First-principles data

At the PET-OMat-S (machine-learned potential) level, FeZn$_{5}$Te$_{6}$ [P3m1] shows a bulk modulus of 42 GPa. According to PET-OMAD-S (machine-learned potential), TiNbAlC [P$\bar{6}$m2] has a bulk modulus of 146 GPa. When TiNbAlC (alloy, P63/mmc) is measured, the bulk modulus is 183 GPa (synchrotron XRD in diamond anvil cell). According to PET-MAD-S 1.6 (machine-learned potential), InGaPAs [P3m1] has a bulk modulus of 64 GPa. At the PBE level, nickel germanide (NiGe) [P6$_{3}$/mmc] shows a bulk modulus of 137 GPa. According to GFN1-xTB (tight binding), Al$_{4}$PAs$_{3}$ [Pc] has a bulk modulus of 68 GPa. At the PBE level, LaPtIn [P$\bar{6}$2m] shows a bulk modulus of 86 GPa. According to GFN1-xTB (tight binding), ZrSi$_{5}$C$_{6}$ [P31m] has a bulk modulus of 186 GPa. According to MACE-MPA-0 (machine-learned potential), CdMnSSe [R3m] (remark: not the ground state) has a bulk modulus of 66 GPa. According to rigid-ion Morse (force field), MgZn$_{5}$O$_{6}$ [Cm] has a bulk modulus of 145 GPa. According to PBE, rock-salt TaC [Fm-3m] has a bulk modulus of 326 GPa. Measurements on it find a bulk modulus of 330 GPa. According to optB88-vdW, zincblende SiSn has a bulk modulus of 52 GPa. According to SevenNet-l3i5 (machine-learned potential), RbKCa$_{2}$F$_{6}$ [Fm$\bar{3}$m] has a bulk modulus of 46 GPa. According to MACE-MPA-0 (machine-learned potential), Al6N5P [Cm] has a bulk modulus of 161 GPa. At the PET-OMAD-S+D3(BJ) (machine-learned potential) level, lithium nitride (Li$_{3}$N) [P6/mmm] shows a bulk modulus of 60 GPa. According to AM05, NbP [P-6m2] has a bulk modulus of 202 GPa. As measured, NbP (I41md) has a bulk modulus of 207 GPa (synchrotron XRD in a diamond anvil cell). According to PET-OMat-S (machine-learned potential), NbCrN$_{2}$ [P3m1] has a bulk modulus of 196 GPa. At the PET-OMat-S (machine-learned potential) level, hcp iron [P6$_{3}$/mmc] shows a bulk modulus of 206 GPa. In experiments on Fe (bcc, Im-3m), the bulk modulus is 160 GPa. At the PET-MAD-S 1.6+D3(BJ) (machine-learned potential) level, HfTiCl$_{8}$ [P2] shows a bulk modulus of 13 GPa. According to PBEsol, RbLuAsI [R3m] has a bulk modulus of 29 GPa. At the SevenNet-0 (machine-learned potential) level, Hf$_{2}$SiGeO$_{8}$ [P2/m] shows a bulk modulus of 227 GPa. According to PBEsol, PbGe$_{3}$ [P$\bar{4}$m2] has a bulk modulus of 51 GPa. According to EAM (force field), fcc titanium has a bulk modulus of 105 GPa. As measured, Ti (hcp, P63/mmc) has a bulk modulus of 106 GPa. At the PBE level, inverse spinel magnesium gallate [Imma] shows a bulk modulus of 170 GPa. Experimentally, MgGa2O4 (spinel, Fd-3m) has a bulk modulus of 192 GPa (single crystal, 298 K, calculated from measured stiffnesses). At the PBEsol level, Sc2BAlN4 [P4/mmm] shows a bulk modulus of 206 GPa.